{"formula": "PtPdSi2", "sg": "Pmc21", "case": "strained +4.5% in shear between [010] and [100]", "xc": "DFT-PBE", "mean distance to the nearest neighbour [Å]": 2.436, "shortest distance from Si to its first shell of neighbours [Å]": 2.427, "longest distance from Si to its first shell of neighbours [Å]": 2.932}
{"formula": "2H-CuScO2", "sg": "P63/mmc", "xc": "PET-OMAD-S (machine-learned potential)", "lowest optical phonon at the zone centre (negative if imaginary) [cm⁻¹]": 28.71}
{"formula": "AlSi2TaO8", "sg": "I-4m2", "xc": "LAK", "mean electron mass [electron masses]": 1.38}
{"formula": "Cd3HgZn2Se6", "sg": "P3m1", "case": "(0001) in-plane biaxial strain of +0.75%", "xc": "Stillinger-Weber (force field)", "energy relative to the unstrained cell [meV/atom]": 1.078, "mean in-plane stress, positive in tension [GPa]": 0.879}
{"formula": "Pb2HfTiO6", "sg": "Pmm2", "xc": "MS2", "mean electron mass [electron masses]": 0.32}
{"formula": "NaLaHf2O6", "sg": "Amm2", "xc": "DFT-PBE", "mean electron mass [electron masses]": 1.00}
{"formula": "Mg3ZnO4", "sg": "R-3m", "case": "-1.5% biaxial strain in the (10-10) plane", "xc": "DFT-PBEsol", "remark": "doubtful", "strain normal to the (10-10) plane [%]": 0.803}
{"formula": "SiO2", "sg": "Ima2", "case": "strained +3% in shear between [001] and [100]", "xc": "non-SCC DFTB (tight binding)", "energy relative to the unstrained cell [meV/atom]": 1.013, "shear stress [GPa]": 0.645}
{"formula": "forsterite (Mg2SiO4)", "sg": "Pnma", "case": "-4.5% uniaxial strain parallel to [100]", "xc": "rigid-ion Morse (force field)", "energy relative to the unstrained cell [meV/atom]": 10.33, "uniaxial stress, positive in tension [GPa]": -7.069}
{"formula": "CdI2-type MgBr2", "sg": "P-3m1", "case": "under biaxial strain of +1% in the (0001) plane, other dimensions fixed", "xc": "PET-OMat-S+D3(BJ) (machine-learned potential)", "energy relative to the unstrained cell [meV/atom]": 1.361, "mean in-plane stress, positive in tension [GPa]": 0.783}
{"formula": "LaHf2TaO8", "sg": "I-4", "case": "constrained to the LuHf2TaO8 lattice", "xc": "DFT-PBEsol", "computed smallest direct gap [eV]": 3.833}
{"formula": "ordered Zr0.2Hf0.8N", "sg": "Immm", "xc": "PET-OMAD-S (machine-learned potential)", "volume [Å³ per atom]": 11.5}
{"formula": "Al3P2As", "sg": "P3m1", "case": "under biaxial strain of -2.4% in the (0001) plane, other dimensions fixed", "xc": "GW (G₀W₀@LDA)", "computed smallest direct gap [eV]": 2.987}
{"formula": "BaMgHfZrO6", "sg": "Pmmm", "xc": "HSE06@PBE", "computed smallest direct gap [eV]": 3.611}
{"formula": "Co3Cu3Ni2", "sg": "Pmm2", "xc": "PET-OMat-S (machine-learned potential)", "remark": "without LO-TO splitting", "top optical phonon [cm⁻¹]": 277}
{"formula": "ZrTaN2", "sg": "P-6", "xc": "SevenNet-l3i5 (machine-learned potential)", "shear modulus (Hill average) [GPa]": 104.4, "Young's modulus (Hill average) [GPa]": 277.6, "elastic constant C11 [GPa]": 404.4, "elastic constant C12 [GPa]": 254.4, "elastic constant C13 [GPa]": 149.1, "elastic constant C33 [GPa]": 525.4}
{"formula": "AlInGa2O6", "sg": "P-3m1", "case": "(0001) in-plane biaxial strain of +0.5%", "xc": "DFT-PBEsol", "computed band gap [eV]": 2.12}
{"formula": "SbB3N4", "sg": "Pmm2", "xc": "PBE+D3(BJ)", "volume [Å³ per atom]": 13.1}
{"formula": "wolframite-type NiWO4", "case": "(001) in-plane biaxial strain of +0.75%", "xc": "DFT-r2SCAN", "volume [Å³ per atom]": 10.7, "observed": "unstrained NiWO4 (P2/c): volume = 10.65 Å³/atom (diffraction)"}
{"formula": "KScHf2O6", "sg": "Pmm2", "xc": "MACE-MPA-0 (machine-learned potential)", "remark": "without LO-TO splitting", "top optical phonon [cm⁻¹]": 726}
{"formula": "ordered Mg7Al0.5Ga0.5", "sg": "Amm2", "xc": "PET-OMat-S (machine-learned potential)", "energy of formation [eV per atom]": -0.01}
{"formula": "cubic LaAlO3", "case": "-3% uniaxial strain parallel to [111]", "xc": "DFT-PBEsol", "energy relative to the unstrained cell [meV/atom]": 12.32, "uniaxial stress, positive in tension [GPa]": -12.15}
{"formula": "TaNbWC3", "sg": "P3m1", "case": "(0001) in-plane biaxial strain of -1%", "xc": "PET-OMat-S (machine-learned potential)", "energy relative to the unstrained cell [meV/atom]": 3.428, "mean in-plane stress, positive in tension [GPa]": -5.043}
{"formula": "NaCl", "case": "+1% uniaxial strain parallel to [001]", "xc": "DFT (LDA)", "energy relative to the unstrained cell [meV/atom]": 0.429, "uniaxial stress, positive in tension [GPa]": 0.651}